When GaAl₂Pt₃Y₆ (C2) is calculated with r2SCAN, the volume per atom is 23.2 Å³/atom. When Cd₃Mg₂Se₂Te₃ (Imm2) is calculated with r2SCAN, the harmonic mean of the directional hole effective masses is 0.366 m_0. We ran PET-MAD-S 1.6 (machine-learned potential) on ordered TiSi₀.₅Ge₀.₅ (Pm) and found that its volume per atom is 15.4 Å³/atom. We ran PET-OMAD-S (machine-learned potential) on Mg3Pt2Au (P4/mmm) (+0.75% biaxial strain in the (110) plane) and found that its lowest Γ-point phonon frequency excluding acoustic modes (imaginary reported as negative) is 57.46 cm⁻¹. When AgInSrSe₃ (Cmcm) (on the lattice of SrYAgSe3) is calculated with MACE-MPA-0 (machine-learned potential), the lowest Γ-point phonon frequency excluding acoustic modes (imaginary reported as negative) is 17.27 cm⁻¹. When HgCd₄Se₂Te₃ (R3m) is calculated with r2SCAN, the average electron effective mass is 0.05 m_0. When HgBe₂SSe₂ (Cmc2₁) is calculated with PET-MAD-S 1.6 (machine-learned potential) (remark: without LO-TO splitting), the ω_max(Γ) is 543 cm⁻¹. When GaTa₂C (R3m) is calculated with LAK, the formation enthalpy is -0.56 eV per atom. When PtAuTiMg (F4̄3m) is calculated with OFR2, the formation enthalpy is -0.67 eV per atom. When TiSc₃N₄ (Cmmm) is calculated with WC, the computed bandgap is 0.00 eV. When K₂NaOCl (P4/mbm) is calculated with HSE06, the computed direct band gap is 2.702 eV. When GaIn₃P₃Sb (R3m) is calculated with r2SCAN-L (remark: doubtful: it includes the strain energy of another functional's geometry), the formation enthalpy is -0.31 eV per atom. When In₃Hg₂CdSb₃Te₃ (Cm) is calculated with r2SCAN+rVV10, the formation enthalpy is -0.24 eV per atom. When A15 V3Si (Pm-3n) (-0.8% uniaxial strain along [111]) is calculated with PBEsol (remark: without LO-TO splitting), the ω_max(Γ) is 357 cm⁻¹. We ran HSEsol on RuLa₂NaO₆ (C2/m) (remark: not the ground state; doubtful) and found that its average electron effective mass is 1.36 m_0. We ran r2SCAN+D3(BJ) on Zr₃SSe₅ (P3m1) (at 2 GPa) (remark: without LO-TO splitting) and found that its ω_max(Γ) is 324 cm⁻¹. We ran r2SCAN on PtAlSn (F-43m) and found that its density of states N(E) averaged over approximately EF ± 0.2 eV is 0.321 states/eV per atom and its average band velocity magnitude at EF is 10.46 10⁵ m/s. When ordered PtS₁.₇₅Te₀.₂₅ (R3m) is calculated with M11-L, the computed bandgap is 1.13 eV. When SnTa₂ (I4/mmm) is calculated with SOGGA, the density of states N(E) averaged over approximately EF ± 0.2 eV is 0.450 states/eV per atom and the average band velocity magnitude at EF is 5.057 10⁵ m/s. When SnCaN₂ (I4̄2d) is calculated with HSE06, the computed direct band gap is 2.391 eV. As measured, SnCaN2 (R-3m) has a band gap of 2.3 eV (UV-vis diffuse reflectance). When K4SnPbSe2Te2 (Pm) is calculated with PET-OMat-S+D3(BJ) (machine-learned potential), the bulk modulus K is 15 GPa. We ran PBEsol+D3 on AuCs₃Br₂ (I4/mmm) (remark: without LO-TO splitting) and found that its ω_max(Γ) is 89 cm⁻¹. When InGa4P3As2 (R3m) (+0.5% uniaxial strain along [11-20]) is calculated with HSE06, the a is 3.987 Å, the c-axis lattice parameter is 48.89 Å, the mass per unit volume is 4.697 g/cm³, the mean NN distance is 2.401 Å, the shortest In–neighbor distance in the first coordination shell is 2.494 Å and the maximum first-shell bond length around indium is 2.632 Å. We ran PBEsol on InGaAlSb3 (Cc) and found that its volume per atom is 30.6 Å³/atom. We ran PET-OMat-S (machine-learned potential) on LiNbPtHg (F-43m) and found that its polycrystalline longitudinal sound velocity is 3.989 km s⁻¹, its transverse wave speed cT in a polycrystalline solid is 1.864 km s⁻¹ and its θD from the mean sound velocity is 245.5 K. When ordered Zr₀.₂₅Ti₀.₇₅C (Pmmm) is calculated with PBEsol, the volume per atom is 10.7 Å³/atom. When Ag₃W (Pmmm) is calculated with PBEsol, the density of states N(E) averaged over approximately EF ± 0.2 eV is 0.582 states/eV per atom, the average band velocity magnitude at EF is 4.138 10⁵ m/s, the VRH shear modulus G is 50.43 GPa, the E_Hill is 137.1 GPa, the isotropically averaged Drude plasma energy is 4.916 eV and the direction-averaged resistivity scaling figure of merit (ρ0λ) is 12.36 10⁻¹⁶ Ω m². We ran optB88-vdW on KRb₃Br₄F₄ (Amm2) and found that its formation enthalpy is -2.24 eV per atom. When Mo₂W₂Se₇S (P1) is calculated with r2SCAN+D3(BJ), the mass per unit volume is 7.838 g/cm³, the mean NN distance is 2.484 Å, the a is 6.569 Å, the lattice parameter b is 6.571 Å, the c-axis lattice parameter is 6.755 Å and the average distance d_avg from Se to the 3 nearest atoms is 2.526 Å. When Rh₅Nb (Cmmm) (-2.4% biaxial strain in the (001) plane) is calculated with r2SCAN (remark: without LO-TO splitting), the ω_max(Γ) is 269 cm⁻¹. We ran optB86b-vdW on AlMo₃W₃Ta (R3) (on the lattice of TaNb3Mo3Al) and found that its density of states N(E) averaged over approximately EF ± 0.2 eV is 0.827 states/eV per atom. We ran PBEsol on In₂N (P6₃mc) (on the lattice of Sc2N) and found that its lowest Γ-point phonon frequency excluding acoustic modes (imaginary reported as negative) is 33.63 cm⁻¹.